{"formula": "triclinic Ge4TeS3", "sg": "P-1, #2", "xc": "r2SCAN+D4", "volumetric mass density [g/cc]": 4.54, "energy relative to competing phases [meV per atom]": 56}
{"formula": "monoclinic BaMg6Si2", "sg": "C2/m, #12", "xc": "r2SCAN meta-GGA", "volumetric mass density [g/cc]": 2.53, "energy relative to competing phases [meV per atom]": 97, "atomization energy per atom [eV/atom]": 2.54, "N(EF) [per eV per atom]": 0.25}
{"formula": "Hf2Ga3Al", "sg": "Cmmm", "xc": "r2SCAN meta-GGA", "volumetric mass density [g/cc]": 9.55, "energy relative to competing phases [meV per atom]": 26, "atomization energy per atom [eV/atom]": 4.65, "N(EF) [per eV per atom]": 0.29}
{"formula": "hexagonal LuGaO3", "sg": "P63cm, #185", "xc": "r2SCAN meta-GGA", "volumetric mass density [g/cc]": 8.23, "energy relative to competing phases [meV per atom]": 12, "atomization energy per atom [eV/atom]": 6.13, "observed": "LuGaO3 (phase not stated): density = 8.8 g/cm³"}
{"formula": "fluorite-type CoSi2", "sg": "Fm-3m, #225", "xc": "r2SCAN meta-GGA", "volumetric mass density [g/cc]": 5.09, "atomization energy per atom [eV/atom]": 5.09, "N(EF) [per eV per atom]": 0.318, "observed": "density = 4.95 g/cm³ (cubic), cohesive energy = 341.1 kcal/mol (latent heat of sublimation)"}
{"formula": "double perovskite Ba2ScNbO6", "xc": "r2SCAN meta-GGA", "volumetric mass density [g/cc]": 6.04, "energy relative to competing phases [meV per atom]": -88, "atomization energy per atom [eV/atom]": 6.58}
{"formula": "monoclinic K2Li3FeO4", "sg": "P21/c, #14", "xc": "r2SCAN+U", "volumetric mass density [g/cc]": 2.93, "energy relative to competing phases [meV per atom]": -14}
{"formula": "orthorhombic Cu3Cd2O5", "sg": "Cmmm, #65", "xc": "r2SCAN meta-GGA", "volumetric mass density [g/cc]": 7.14, "energy relative to competing phases [meV per atom]": 114, "atomization energy per atom [eV/atom]": 3.65}
{"formula": "orthorhombic CeCoAl4", "sg": "Pmma, #51", "xc": "r2SCAN meta-GGA", "volumetric mass density [g/cc]": 4.85, "energy relative to competing phases [meV per atom]": 5, "atomization energy per atom [eV/atom]": 4.33, "N(EF) [per eV per atom]": 0.35}
{"formula": "orthorhombic Y2TiN", "sg": "Immm, #71", "xc": "r2SCAN+rVV10", "volumetric mass density [g/cc]": 4.77, "energy relative to competing phases [meV per atom]": 99, "atomization energy per atom [eV/atom]": 5.57, "N(EF) [per eV per atom]": 0.58}
{"formula": "GaP", "xc": "r2SCAN+rVV10", "volumetric mass density [g/cc]": 4.16, "energy relative to competing phases [meV per atom]": -438, "atomization energy per atom [eV/atom]": 3.80, "observed": "density = 4.13 g/cm³ (zincblende, 300 K), cohesive energy = 3.61 eV per atom (with the zero-point energy taken out)"}
{"formula": "hexagonal Y9Ga5S21", "sg": "P63, #173", "xc": "r2SCAN meta-GGA", "volumetric mass density [g/cc]": 4.07, "energy relative to competing phases [meV per atom]": 32, "atomization energy per atom [eV/atom]": 5.05}